First-principles data

hybrid DFT (HSE06) predicts that Cd4PbSe5 (Imm2) has a calculated VBM–CBM gap of 1.91 eV. hybrid DFT (HSE06) gives PbSiGe2 (Pmm2) a calculated VBM–CBM gap of 0.00 eV. N12 gives Pt7Cr (I4/mmm) (-3% [001] uniaxial strain) a calculated VBM–CBM gap of 0.00 eV. DSH predicts that NiBaO3 (P63mc) has a calculated VBM–CBM gap of 3.97 eV. hybrid DFT (HSE06) predicts that Cr4W4Ta (I4/mmm) (-2% isotropic strain within the (001) plane) has a calculated VBM–CBM gap of 0.00 eV. BEEF-vdW gives Al7Co2Mn2 (C2/m) a calculated VBM–CBM gap of 0.00 eV. DD-r²SCANH gives Cd3GeS3Te (Amm2) (-3% isotropic strain within the (001) plane) a calculated VBM–CBM gap of 1.65 eV. hybrid DFT (HSE06) gives CrUBa2O6 (Fm-3m) a calculated VBM–CBM gap of 3.82 eV. r²SCAN+D3(BJ) gives MoNbSe4 (P-3m1) (-2% [11-20] uniaxial strain) a calculated VBM–CBM gap of 0.00 eV. DFT (r2SCAN) gives PbBa4SeI2 (P2/m) (-1.5% isotropic strain within the (001) plane) a calculated VBM–CBM gap of 0.00 eV. DFT (PBEsol) predicts that SnMg4Se5 (R-3m) (applied [0001]–[11-20] shear of +3.38%) has a calculated VBM–CBM gap of 0.72 eV. Measurements on HgS (cinnabar (alpha), P3121) at ambient pressure find a band gap of 2.1 eV (direct). PBEsol+D3(BJ) gives α-HgS (P = 2 GPa) a calculated VBM–CBM gap of 1.18 eV. v2-sregTM predicts that GaTiO3 (R3c) has a calculated VBM–CBM gap of 0.00 eV. hybrid DFT (HSE06) gives Al3Ga2NP4 (R3m) a calculated VBM–CBM gap of 1.12 eV. In the lab, K2TeI6 (P21/c) shows an optical gap of 1.38 eV (optical). optB88-vdW gives K2TeI6 (R-3) a calculated VBM–CBM gap of 1.50 eV. PBEsol+DMFT gives AgCo (P3m1) (cell parameters taken from CoCu) a calculated VBM–CBM gap of 0.00 eV. rVV10 gives SbPbF7 (P-1) (P = 1 GPa) a calculated VBM–CBM gap of 3.41 eV. B3LYP predicts that C10H10FeN4O10 (P-1) (P = 4.5 GPa) has a calculated VBM–CBM gap of 2.32 eV. DFT (PBEsol) gives Ga2Cu4N (I41/amd) a calculated VBM–CBM gap of 0.00 eV. hybrid DFT (HSE06) predicts that Ag2KPCl6 (R3) has a calculated VBM–CBM gap of 3.93 eV. hybrid DFT (HSE06) gives Pt8Co2MnFe (P-31m) a calculated VBM–CBM gap of 0.00 eV. DFT (r2SCAN) predicts that PtTlSbO6 (P312) (remark: doubtful) has a calculated VBM–CBM gap of 0.49 eV. hybrid DFT (HSE06) predicts that SnCdAsP (C2) (remark: doubtful) has a calculated VBM–CBM gap of 0.30 eV. hybrid DFT (HSE06) predicts that Lu2SbBi (R-3m) has a calculated VBM–CBM gap of 0.00 eV. As measured, InCuSeS (alloy, I-42d) has a band gap of 1.2 eV. mBEEF gives InCuSeS (Cc) a calculated VBM–CBM gap of 0.35 eV. ωB97X predicts that SO2Cl2 (Fdd2) has a calculated VBM–CBM gap of 11.19 eV. In experiments on unstrained NbAs2 (C2/m), the band gap is 0 eV (a metal, no gap). PBE0 gives NbAs2 (C2/m) ((001) in-plane biaxial strain of +2.4%, no out-of-plane cell relaxation) (remark: doubtful) a calculated VBM–CBM gap of 0.50 eV. r²SCAN50 predicts that Mg2STe (Pmc21) has a calculated VBM–CBM gap of 5.32 eV. optB88-vdW gives IrB2 (Pmmn) (P = 10 GPa) a calculated VBM–CBM gap of 0.00 eV. r²SCAN0 gives Ga2Al4AsBi5 (P3m1) (remark: doubtful) a calculated VBM–CBM gap of 0.47 eV. Experiment gives unstrained CrSi2 (P6222) a band gap of 0.3 eV (approximate). hybrid DFT (HSE06) gives CrSi2 (Fddd) (+2.25% shear strain between [010] and [100]) (remark: doubtful) a calculated VBM–CBM gap of 0.70 eV. When HfO2 (monoclinic, P21/c) is measured, the band gap is 5.8 eV. HSE06@PBE predicts that anatase HfO2 (I41/amd) has a calculated VBM–CBM gap of 6.28 eV.